CaMn<sub>3</sub>O<sub>6</sub> in R3, rhombohedral by r2SCAN -> E<sub>f</sub> -2.32 eV/atom
W8AlGe in Cmmm by PBE -> ρ 16.37 g/cc, E<sub>hull</sub> (compound itself excluded from the hull) 118 meV atom⁻¹, atomisation energy per atom 7.34 eV/atom, electronic DOS g(E<sub>F</sub>) 0.53 per eV per atom
Cs2NaYI6 in Fm-3m by r2SCAN+rVV10 -> cell volume per atom 44.4 Å³/atom
Pb2ZnF6 in Cmce by HSE06 -> cell volume per atom 14.0 Å³/atom
Ba<sub>5</sub>Te<sub>3</sub>I<sub>4</sub> in C2/m, monoclinic by HSE06 -> theoretical band gap 3.13 eV
CuFeCl<sub>4</sub> in C222<sub>1</sub>, orthorhombic by r2SCAN+U+rVV10 -> net magnetic moment μ 0.00 Bohr magnetons per atom
Tl<sub>3</sub>PbInTe<sub>3</sub> in Fmm2, orthorhombic by r2SCAN+rVV10 -> net magnetic moment μ 0.00 Bohr magnetons per atom
LaCoN3 in C2/m by r2SCAN -> cell volume per atom 15.7 Å³/atom
CsCd2Se3 in P21 by r2SCAN+rVV10 -> O<sub>2</sub> uptake by weight in the first reaction step 6.9 %
NaIO<sub>4</sub> in P2<sub>1</sub>2<sub>1</sub>2, orthorhombic by HSE06 -> theoretical E<sub>g</sub>^dir 1.79 eV
AgAsSeS in Pc by r2SCAN -> net magnetic moment μ 0.00 Bohr magnetons per atom
MnO(SeO<sub>4</sub>) in C2/c, monoclinic by r2SCAN+U -> net magnetic moment μ 0.00 Bohr magnetons per atom
Mo2MnB4 in Immm by r2SCAN -> net magnetic moment μ 0.00 Bohr magnetons per atom
LiFe<sub>3</sub>O<sub>5</sub> in P2<sub>1</sub>, monoclinic by r2SCAN+U -> ρ 3.46 g/cc, E<sub>hull</sub> (compound itself excluded from the hull) 131 meV atom⁻¹
LiAsTeS in Pmc2<sub>1</sub>, orthorhombic by r2SCAN+D4 -> cell volume per atom 23.9 Å³/atom
pavonite (AgBi<sub>3</sub>S<sub>5</sub>) by HSE06 -> theoretical band gap 1.09 eV; vs expt.: band gap 0.6 eV (polycrystal, 295 K, diffuse reflectance absorption edge)